| formula | space group | theory | result | lab value |
|---|---|---|---|---|
| indium selenide In₄Se₃ | Pnnm | MS2 | a-axis length 12.315 Å; lattice parameter b 15.152 Å; length of lattice vector c 4.130 Å | a = 15.287, b = 12.306, c = 4.08 Å (powder X-ray diffraction, on the paper's own axes) |
| sodium osmium oxide NaOsO₃ | Pnma | MS2 | a-axis length 5.367 Å; lattice parameter b 7.548 Å; length of lattice vector c 5.310 Å | a = 5.338, b = 5.383, c = 7.582 Å (orthorhombic perovskite, single crystal, Pbnm setting, single-crystal XRD, on the paper's own axes) |
| thallium niobium sulfide Tl₄Nb₂S₁₁ | P1̄ | r2SCANh | a-axis length 7.982 Å; lattice parameter b 9.043 Å; length of lattice vector c 13.306 Å; unit-cell parameter α 72.22 °; angle between the a and c axes 88.92 °; lattice angle γ 85.13 ° | - |
| cubic Laves phase ScIr₂ | - | B3LYP | a-axis length 7.429 Å | a = 7.346 Å (C15 Cu2Mg type) |
| Pb4(BO3)2(SO4) | P21/c | PBE+D3 | a-axis length 6.978 Å; lattice parameter b 16.034 Å; length of lattice vector c 9.661 Å; angle between the a and c axes 110.33 ° | - |
| Tl2Hg3Se4 | C2/c | AM05 | a-axis length 12.210 Å; lattice parameter b 6.905 Å; length of lattice vector c 13.604 Å; angle between the a and c axes 115.40 ° | - |
| NaLuS2 | R-3m | RPBE | a-axis length 3.952 Å; length of lattice vector c 20.388 Å | a = 3.891 Å (X-ray diffraction) |
| europium bismuth tungsten oxide EuBiW₂O₉ | Pnma | optB88-vdW | a-axis length 32.736 Å; lattice parameter b 5.712 Å; length of lattice vector c 3.983 Å | a = 32.295, b = 5.652, c = 3.985 Å (293 K, diffraction, on the paper's own axes) |
| cubic Mg₂Ge | - | revTPSS | a-axis length 6.368 Å | a = 6.385 Å (antifluorite) |
| L12 LiAl₃ | - | AM05 | a-axis length 3.995 Å | a = 4.01 Å (δ' (L1_2), precipitate in Al-Li alloys) |
| YbPO4 | I41/amd | optB86b-vdW | a-axis length 6.858 Å; length of lattice vector c 6.028 Å | a = 6.824, c = 5.98 Å (zircon) |
| alpha-Mg₃Bi₂ | - | HSE06+D3 | a-axis length 4.565 Å; length of lattice vector c 7.198 Å | a = 4.67, c = 7.4 Å (anti-La2O3 type (D5_2)) |
| yellow-phase CsPbI₃ | - | DFT (PBEsol) | a-axis length 10.410 Å; lattice parameter b 4.758 Å; length of lattice vector c 17.652 Å | a = 10.455, b = 4.801, c = 17.773 Å (powder X-ray diffraction, on the paper's own axes) |
| trirutile ZnSb₂O₆ | - | HSE06 hybrid DFT | a-axis length 4.686 Å; length of lattice vector c 9.272 Å | a = 4.66, c = 9.24 Å (tetragonal) |
| C49 ZrSi₂ | - | r2SCAN+D4 | a-axis length 3.678 Å; lattice parameter b 14.806 Å; length of lattice vector c 3.659 Å | a = 3.698, b = 14.761, c = 3.665 Å (X-ray powder diffraction, on the paper's own axes) |
| YAG (Y₃Al₅O₁₂) | Ia3̄d | revPBE+D3 | a-axis length 12.026 Å | a = 12 Å (cubic) |
| alpha-InCl | P213 | r2SCANh | a-axis length 12.390 Å | a = 12.373 Å (β (yellow, cubic)) |
| cesium silver telluride CsAg₅Te₃ | P4₂/mnm | HSEsol | a-axis length 14.568 Å; length of lattice vector c 4.538 Å | a = 14.67, c = 4.6 Å |
| mullite-type Bi₂Ga₄O₉ | - | optB88-vdW | a-axis length 7.979 Å; lattice parameter b 8.418 Å; length of lattice vector c 5.975 Å | a = 7.93, b = 8.305, c = 5.898 Å (300 K, diffraction, on the paper's own axes) |
| perovskite KCuF₃ | I4/mcm | AM05 | a-axis length 5.870 Å; length of lattice vector c 7.840 Å | a = 5.855, c = 7.852 Å (tetragonal distorted perovskite, X-ray diffraction) |
| europium boride EuB₆ | Pm3̄m | PBE+D3 | a-axis length 4.122 Å | a = 4.178 Å (CaB6 type, varies with boron content) |
| Ni2HfGa | Fm-3m | HSEsol | a-axis length 5.983 Å | a = 6.045 Å (diffraction) |
| Ca₄LaO(BO₃)₃ | Cm | LAK | a-axis length 8.191 Å; lattice parameter b 16.134 Å; length of lattice vector c 3.638 Å; angle between the a and c axes 101.29 ° | a = 8.166, b = 16.076, c = 3.631 Å (295 K, powder XRD, on the paper's own axes) |
| Zr₂Ag intermetallic | I4/mmm | SCAN | a-axis length 3.271 Å; length of lattice vector c 11.861 Å | a = 3.246, c = 12.004 Å (diffraction) |
| indium fluoride InF₃ | R3̄c | HSE06 hybrid DFT | a-axis length 5.622 Å; length of lattice vector c 14.381 Å | a = 5.419, c = 14.43 Å (VF3 type) |
| NaCl-type YbP | - | rVV10 | a-axis length 5.641 Å | a = 5.551 Å (diffraction) |
| manganese bromide MnBr₂ | P3̄m1 | DFT (PBE) | a-axis length 3.876 Å; length of lattice vector c 7.239 Å | a = 3.869 Å (CdI2 type) |
| monoclinic CrCl₃ | - | r2SCAN meta-GGA | a-axis length 6.015 Å; lattice parameter b 10.416 Å; length of lattice vector c 6.359 Å; angle between the a and c axes 107.76 ° | a = 5.967, b = 10.332, c = 6.131 Å (single crystal, 293 K, single-crystal X-ray diffraction, on the paper's own axes) |
| thallium cadmium tin selenide Tl₂CdSnSe₄ | I4̄2m | r2SCANh | a-axis length 8.155 Å; length of lattice vector c 6.930 Å | a = 8.049, c = 6.857 Å (polycrystal, powder X-ray diffraction) |
| HoPO4 | I41/amd | rVV10 | a-axis length 6.920 Å; length of lattice vector c 6.086 Å | a = 6.877, c = 6.018 Å (xenotime, single crystal, single-crystal X-ray diffraction) |
| rhodochrosite (MnCO₃) | R3̄c | SCAN | a-axis length 4.759 Å; length of lattice vector c 15.500 Å | a = 4.769, c = 15.654 Å (rhodochrosite, natural crystal, about 91 mol% MnCO3 with Fe, Mg, Ca) |
| PbVO₂(SeO₃)F | Pbca | optB88-vdW | a-axis length 8.172 Å; lattice parameter b 13.003 Å; length of lattice vector c 9.866 Å | a = 8.147, b = 13.026, c = 9.812 Å (293 K, diffraction, on the paper's own axes) |